DFT results

## MoNi3Zn2 in P4/mmm
r2SCAN results
lowest optical-branch frequency at the BZ center (negative for an imaginary mode): 109.2 cm⁻¹

## CGe4Si in P3m1
MACE-MPA-0 (machine-learned potential) results
lowest optical-branch frequency at the BZ center (negative for an imaginary mode): 60.73 cm⁻¹

## Ta2Nb2AsN3 in Pmm2, +1.6% biaxial strain in the (001) plane, other dimensions held
r2SCAN results
average nearest-neighbour interatomic distance: 2.325 Å
min. N–1NN distance: 2.288 Å
first-shell N bond distance (max.): 2.331 Å

## Ca2SnGeS4 in P2/m
B3LYP results
calculated E_gap: 2.38 eV

## Ni3Ca2As in R-3m
r2SCAN results
formation energy: -0.38 eV atom⁻¹

## L10 AlMn, -1% uniaxial strain along [100]
HSE06 results
calculated E_gap: 0.00 eV

## ZnTa2O6 in C2
PBEsol results
formation energy: -2.53 eV atom⁻¹

## Mg2LaAg in F-43m
PBEsol results
density of electronic states g(E) within roughly 0.2 eV on either side of the Fermi level: 0.506 states/eV per atom
mean carrier speed at the Fermi energy: 3.499 10⁵ m/s
Voigt–Reuss–Hill shear modulus: 21.23 GPa
VRH-averaged elastic modulus E: 55.94 GPa
second-order elastic constant C11: 71.19 GPa
second-order elastic constant C12: 41.00 GPa

## CuRuHfSi2 in I-4m2
AM05 results
formation energy: -0.60 eV atom⁻¹

## Zn2AuMgSe4 in I-42m, +2.4% biaxial strain in the (001) plane
PET-OMAD-S (machine-learned potential) results
energy difference ΔE with respect to the unstrained lattice: 3.162 meV per atom
average in-plane stress (tensile positive): 0.884 GPa

## AlGa2AsSe3 in Cm
HSE06 results
formation energy: -0.71 eV atom⁻¹

## Nb in Im-3m, +1% biaxial strain in the (001) plane
PBEsol results
density of electronic states g(E) within roughly 0.2 eV on either side of the Fermi level: 1.528 states/eV per atom
mean carrier speed at the Fermi energy: 5.571 10⁵ m/s
ħω_p (directional average): 9.337 eV
ħω_p,ab: 9.267 eV
free-carrier plasma energy in the c direction: 9.476 eV
(ρλ)_avg over directions: 3.856 10⁻¹⁶ Ω m²
lab value: unstrained Nb (Im-3m): plasma energy 7.91 eV (from infrared Drude fit, optical), plasma energy 7.21 eV (from infrared Drude fit, optical), product of resistivity and mean free path 3.7 10⁻¹⁶ Ω m² (the empirical constant of Goodman and Kuhn)

## CuAuS in Cmcm
N12 results
remark: without LO-TO splitting
top zone-centre optical mode: 355 cm⁻¹

## BiMgO3 in R-3
LDA results
hole eff. mass (directional harmonic avg.): 1.793 m_0

## V2Ba2O7 in C2/m
r2SCAN-L results
remark: doubtful
effective mass of electrons: 2.71 m_0

## scheelite-type LuAsO4, on the lattice of LuVO4
r2SCAN+D3(BJ)-ATM results
remark: without LO-TO splitting
top zone-centre optical mode: 820 cm⁻¹
lab value: unstrained LuAsO4 (I41/amd): highest zone-centre phonon 905 cm⁻¹ (polarised Raman)

## Zn2Ru4TiGe in P4/mmm
r2SCAN results
atomic volume: 13.6 A^3/atom

## BaIrRhO6 in P312, +1% uniaxial strain along [0001], other dimensions held
HSE06 results
remark: without LO-TO splitting
top zone-centre optical mode: 722 cm⁻¹

## Ta3W2 in C2/m, on the lattice of Nb2Ta3
r2SCAN results
remark: without LO-TO splitting
top zone-centre optical mode: 159 cm⁻¹

## Sr3STe2 in I4/mmm
HSE06 results
calculated E_gap: 2.53 eV

## Pd2LaCaAs2 in P-3m1
r2SCAN results
atomic volume: 21.9 A^3/atom

## TaNbCo3Cu in R3m, +3% biaxial strain in the (0001) plane
rev-vdW-DF2 results
density of electronic states g(E) within roughly 0.2 eV on either side of the Fermi level: 1.175 states/eV per atom
energy difference ΔE with respect to the unstrained lattice: 27.72 meV per atom
average in-plane stress (tensile positive): 11.13 GPa

## YCdRbBr5Cl in P1
PET-MAD-S 1.6 (machine-learned potential) results
formation energy: -1.95 eV atom⁻¹

## NbW2 in Cmmm
vdW-DF3-opt2 results
density of electronic states g(E) within roughly 0.2 eV on either side of the Fermi level: 0.444 states/eV per atom